At the WC level, Ba2ZrS2Se2 (space group I4/mmm) (remark: doubtful: it includes the strain energy of another functional's geometry) shows an E_form of -1.93 eV atom⁻¹.
According to LAK, Si2GeGa (space group Cm) has a calculated energy band gap of 0.00 eV.
At the PET-OMAD-S (machine-learned potential) level, Mg2AsN3 (space group Cmc21) shows a mean atomic volume of 12.2 Å^3/atom.
According to r²SCAN, ordered ScTlS0.5Se1.5 (space group P3m1) has a mean atomic volume of 25.4 Å^3/atom.
According to HSE06, BaPbLu4O8 (space group Amm2) has a calculated energy band gap of 4.10 eV.
In experiments on unstrained Cu (Fm-3m), the band gap is 0 eV (a metal, no gap). At the MS-PBEl level, Cu (space group Fm-3m) (under uniaxial strain of +2% in the [110] direction, other dimensions fixed) shows a calculated energy band gap of 0.00 eV.
According to PBEsol on HSE06 bands with spin–orbit coupling, tetragonal SiS2 (space group I-42d) has a 300 K electron mobility averaged over x, y and z of 131.1 cm² V⁻¹ s⁻¹, an electron mobility in the ab plane at room temperature of 119.1 cm² V⁻¹ s⁻¹, an electron mobility along the c axis at room temperature of 155.0 cm² V⁻¹ s⁻¹, a mean μe in the strained plane at room temperature of 137.1 cm² V⁻¹ s⁻¹, a μe,⊥(300 K) along the strain-plane normal of 119.1 cm² V⁻¹ s⁻¹ and a Tr(μh)/3 at room temperature of 23.02 cm² V⁻¹ s⁻¹.
According to HSE06, ZrMo4 (space group R-3m) has an E_form of 0.00 eV atom⁻¹.
According to rVV10, SnCdTe2 (space group P3m1) (remark: without LO-TO splitting) has an ω_max(Γ) of 159 1/cm.
At the r2SCAN+SOC level, LuCuSi (space group P63mc) shows an E_form of -0.70 eV atom⁻¹.
At the PBEsol level, In3Al4P4As3 (space group R3m) (at p = 1 GPa) shows a wavenumber of the lowest-lying optical phonon at the Brillouin zone centre (negative if imaginary) of 31.88 1/cm.
In the lab, unstrained CoSi2 (Fm-3m) shows a volume of 12.87 Å³/atom (diffraction). According to GFN1-xTB (tight binding), CaF2-type CoSi2 (-3% strain applied along the [111] axis) has a mean atomic volume of 13.6 Å^3/atom.
At the SCAN+rVV10 level, Ti2Nb2Ru (space group R-3m) shows a mean atomic volume of 16.2 Å^3/atom.
According to MACE-MPA-0 (machine-learned potential), Ag2NiSn (space group P4/mmm) has an E_form of 0.06 eV atom⁻¹.
At the OFR2 level, SnPbSi (space group Imm2) (using the SnGeSi cell parameters) shows a density of states within about 0.2 eV of the Fermi energy of 0.162 states/eV per atom.
At the rev-vdW-DF2 level, V3S2 (space group I4/mmm) (remark: without LO-TO splitting) shows an ω_max(Γ) of 401 1/cm.